{"compound": "TaPb2S2", "space_group": "R-3m", "method": "vdW-DF-cx", "volume [Å3/atom]": 23}
{"compound": "CoSi (cobalt monosilicide)", "space_group": "P-62m", "method": "DFT-r2SCAN", "volume [Å3/atom]": 12}
{"compound": "SnHgSr", "space_group": "P63mc", "method": "r2SCANh", "volume [Å3/atom]": 29}
{"compound": "BiHoTe3", "space_group": "R3c", "method": "DFT-r2SCAN", "E_form [eV per atom]": -0.9}
{"compound": "TaCoO4", "space_group": "I41md", "method": "r2SCAN, of the electrons alone, at long wavelengths", "optical index n": 2.688, "n_max − n_min": 0.053}
{"compound": "Pb4Mo3Y2", "space_group": "Immm", "method": "DFT-r2SCAN", "width of the energy window where the principal components of Re ε differ in sign [eV]": 0.00, "C* value in CIELAB colour space": 1, "L*": 80, "red–green coordinate a*": 0.00, "CIE 1976 colour parameter b*": -1, "lowest of the three principal plasma energies [eV]": 1.35}
{"compound": "Be3Pd2Ni", "space_group": "P-3m1", "method": "DFT-r2SCAN", "volume [Å3/atom]": 10}
{"compound": "MoTi2C3", "space_group": "P63/mmc", "method": "DFT-r2SCAN", "volume [Å3/atom]": 10}
{"compound": "Rb2PbF4", "space_group": "Pnma", "method": "DFT-r2SCAN", "volume [Å3/atom]": 21}
{"compound": "RbNaTa2O6", "space_group": "R3m", "method": "DD-r2SCANH with spin-orbit coupling", "excess of the smallest direct bandgap over the fundamental bandgap at the DD-r2SCANH level [eV]": 0.00}
{"compound": "TaH3As2O9", "space_group": "C2", "method": "DFT-r2SCAN", "magnetic moment [μ_B/atom]": 0.0}
{"compound": "MoAgAsO6", "space_group": "P3", "method": "DFT-r2SCAN", "volumetric mass density [g/cc]": 5.60, "cohesive energy per atom [eV per atom]": 4.54}
{"compound": "Cu2TlSe2", "space_group": "I4/mmm", "method": "DFT-r2SCAN", "E_form [eV per atom]": -0.3, "experiment": "formation enthalpy -118.6 kJ/mol, or -0.2459 eV/atom (298 K, EMF of cells with a Cu+ solid electrolyte)"}
{"compound": "TlSbSe2", "space_group": "R3m", "method": "DFT-r2SCAN", "volumetric mass density [g/cc]": 6.89, "cohesive energy per atom [eV per atom]": 2.80}
{"compound": "NbPdZn2", "space_group": "Fm-3m", "method": "DFT-r2SCAN", "E_form [eV per atom]": -0.1}
{"compound": "PbGe3Te4", "space_group": "R3m", "method": "DFT-r2SCAN", "E_form [eV per atom]": -0.1}